Calculated properties

Ti3S2Se4 [P3m1]
functional: HSE06 hybrid DFT
theoretical band-gap energy: 0.00 eV

In4AlGa3P6As2 [Pm], -0.8% biaxial strain in the (001) plane
functional: HSE06@PBE
theoretical band-gap energy: 0.86 eV

rock-salt VH [Fm-3m]
functional: r2SCAN meta-GGA
theoretical band-gap energy: 0.00 eV

Mg2C2O3Se3 [C2]
functional: DFT (PBE)
theoretical band-gap energy: 2.13 eV

BN, sheet, -0.75% biaxial strain in its plane
functional: r2SCAN meta-GGA
theoretical band-gap energy: 5.21 eV

cubic SnBaO3 [Pm-3m]
functional: optB88-vdW
remark: doubtful: the gap is so narrow that the bands may be crossed or inverted
theoretical band-gap energy: 0.04 eV
measured: band gap = 3.1 eV (perovskite)

TiZrMg2S6 [R3], -3% uniaxial strain along [11-20]
functional: HSEsol
theoretical band-gap energy: 1.78 eV

Ni5Pd4Fe2Mn [Pmm2], +2% biaxial strain in the (001) plane, other dimensions held
functional: DFT-LDA
theoretical band-gap energy: 0.00 eV

InAu4 [P-6m2]
functional: PBE+D3(BJ)
theoretical band-gap energy: 0.00 eV

Al3Zr4C6 [P63/mmc], +3% uniaxial strain along [0001]
functional: DFT (PBEsol)
theoretical band-gap energy: 0.00 eV

GaInSc2Cd2O8 [C2/m], -3% biaxial strain in the (010) plane, other dimensions held
functional: HSEsol
theoretical band-gap energy: 3.41 eV

Hf4SO7 [P1], +2% uniaxial strain along [010], other dimensions held
functional: HSE06@PBE
theoretical band-gap energy: 4.74 eV

AlIn2As2P [P3m1], at 3 GPa
functional: HSE06 hybrid DFT
theoretical band-gap energy: 1.51 eV

PdBa4O6 [R-3c], +0.8% biaxial strain in the (10-10) plane
functional: HSE06@PBE
theoretical band-gap energy: 2.89 eV

W2ZnMgO8 [P2], +2.4% uniaxial strain along [001], other dimensions held
functional: HSE06@PBE
theoretical band-gap energy: 4.93 eV

AgTaO3 [R-3c], +4.5% uniaxial strain along [1-100], other dimensions held
functional: HSE06@PBE
theoretical band-gap energy: 3.65 eV

Sc2SnSe4, sheet
functional: rev-vdW-DF2
theoretical band-gap energy: 0.39 eV

V3Hf2N5 [R-3m]
functional: LAK
theoretical band-gap energy: 0.00 eV

RbKSeBr6 [I-4m2]
functional: B3LYP
theoretical band-gap energy: 2.99 eV

SnPb2I6 [P-3m1]
functional: r2SCAN+rVV10
theoretical band-gap energy: 2.26 eV

RuOsB4 [Pmm2], -2% biaxial strain in the (001) plane
functional: rev-vdW-DF2
theoretical band-gap energy: 0.00 eV

Sr2TiSnO6 [P4/mmm], at 4 GPa
functional: DFT-LDA
theoretical band-gap energy: 3.02 eV

alpha-Si3N4 [P31c]
functional: HSE06@PBE
theoretical band-gap energy: 6.14 eV
measured: optical gap = 5.6 eV (powder, diffuse reflectance edge)

Ir3RuGeSi3 [R3], on the lattice of RuCo3GeSi3
functional: DFT-LDA
theoretical band-gap energy: 0.00 eV